Simulation summary

HSE06@PBE gives ordered Mg0.5Cd0.5S (space group R3m) (under biaxial strain of -2% in the (0001) plane) a calculated energy band gap of 2.89 eV.
r²SCAN predicts that SnSi2Ge3 (space group I-4m2) (+1.5% biaxial strain in the (001) plane) has an energy difference ΔE with respect to the unstrained lattice of 4.126 meV atom⁻¹ and a half-trace of the in-plane stress tensor (compression negative) of 1.941 GPa.
PET-OMat-S (machine-learned potential) predicts that a sheet of Pt3TeSSe4 (+1.6% uniaxial strain along a shortest lattice vector, other dimensions held) has an energy difference ΔE with respect to the unstrained lattice of 1.913 meV atom⁻¹ and a σ2D (uniaxial, tensile positive) of 0.956 N/m.
GGA-PBEsol gives Pb3HfNb2O9 (space group Cmmm) a maximum first-shell Pb–neighbour separation r_max of 2.897 Å.
GGA-PBEsol predicts that Pt2GeSi2 (space group I4/mmm) has a volumetric mass density of 10.65 g/cm3, a mean nearest-neighbour (NN) spacing of 2.498 Å, a lattice constant a of 3.972 Å, a c lattice constant of 10.25 Å and an average Pt-site bond length (4 nearest neighbors) of 2.441 Å.
MS2 gives cassiterite (SnO2) a hole effective mass mh* harmonically averaged over directions of 1.409 m_e.
GGA-PBEsol predicts that 15R-SiC (space group R3m) has a mean atomic volume of 10.3 Å³ per atom. As measured, SiC (P3m1) has a volume of 10.35 Å³/atom (diffraction).
r²SCAN predicts that La2ScAlO6 (space group I4/m) (under biaxial strain of +1.6% in the (001) plane) has an electron band mass of 0.71 m_e.